First-principles data

## trigonal AsIn2P (space group P3m1)
SCAN results
mean atomic volume: 26.8 Å3/atom

## WSnS4 (space group I-4)
MACE-MPA-0 (machine-learned potential) results
mean atomic volume: 31.8 Å3/atom

## GeSb2Se2Te2 (space group R-3m), at 4 GPa
DFT (PBEsol) results
mean atomic volume: 24.5 Å3/atom

## rhombohedral CGe3Ru4 (space group R3), uniaxially strained by +0.5% along [0001]
DFT (PBE) results
mean atomic volume: 13.9 Å3/atom

## rhombohedral titanium chromium carbide TiCrC (space group R3m)
WC results
mean atomic volume: 11.1 Å3/atom

## cubic Ti-Co compound TiCo (space group Pm-3m), +1.5% equibiaxial strain in (001)
r2SCAN meta-GGA results
mean atomic volume: 13.6 Å3/atom

## Ca2Ge (space group Fm-3m)
DFT-LDA results
mean atomic volume: 29.6 Å3/atom
experiment: Ca2Ge (P63mc): volume 31.39 Å³/atom (diffraction)

## monoclinic lithium nickel aluminum oxide Li2NiAlO4 (space group C2/m), -0.75% equibiaxial strain in (001)
SevenNet-l3i5 (machine-learned potential) results
mean atomic volume: 8.3 Å3/atom

## Ag5CuSn2 (space group Pmm2)
DFT (PBE) results
mean atomic volume: 18.7 Å3/atom

## orthorhombic AlAs2Ga3P2 (space group Pmm2), uniaxially strained by -1% along [001]
GFN1-xTB (tight binding) results
mean atomic volume: 22.6 Å3/atom

## rhombohedral Br3Cs3I3Y (space group R3m), at 1 GPa
DFT (PBE) results
mean atomic volume: 49.5 Å3/atom

## monoclinic B3GaN6Sc2 (space group Cm)
PET-MAD-S 1.6+D3(BJ) (machine-learned potential) results
mean atomic volume: 10.0 Å3/atom

## trigonal Cd4SeTe7Zn4 (space group P3m1)
DFT (PBEsol) results
mean atomic volume: 30.2 Å3/atom

## In2GaSb2P (space group Imm2)
DFT (PBEsol) results
mean atomic volume: 29.3 Å3/atom

## tetragonal C3Si2Ti (space group I-4m2), +2% equibiaxial strain in (001)
PET-OMat-S (machine-learned potential) results
mean atomic volume: 11.7 Å3/atom

## LaSO (space group Cmce)
DFT (PBEsol) results
mean atomic volume: 18.9 Å3/atom
experiment: volume 19.43 Å³/atom (diffraction)

## orthorhombic tungsten molybdenum silicide W2MoSi6 (space group C222), at 8 GPa
MACE-MPA-0 (machine-learned potential) results
mean atomic volume: 13.1 Å3/atom

## trigonal titanium molybdenum carbide TiMoC (space group P3m1)
DFT (PBE) results
mean atomic volume: 12.6 Å3/atom

## hexagonal barium strontium hafnium sulfide BaSrHf2S6 (space group P-6m2)
MACE-MPA-0 (machine-learned potential) results
mean atomic volume: 25.6 Å3/atom

## rhombohedral magnesium calcium oxide MgCaO2 (space group R-3m), +1% equibiaxial strain in (11-20)
DFT (PBE) results
mean atomic volume: 12.2 Å3/atom

## rhombohedral CGeSi2 (space group R3m), +0.5% equibiaxial strain in (0001)
PET-OMat-S (machine-learned potential) results
mean atomic volume: 15.4 Å3/atom

## monoclinic Nb4SSe7 (space group Pm)
PBE+D3(BJ) results
mean atomic volume: 21.0 Å3/atom

## orthorhombic AlInPSb (space group Pmm2)
PET-OMat-S (machine-learned potential) results
mean atomic volume: 28.0 Å3/atom

## tetragonal hafnium zirconium selenide HfZrSe4 (space group P-4m2)
MACE-MPA-0+D3(BJ) (machine-learned potential) results
mean atomic volume: 23.1 Å3/atom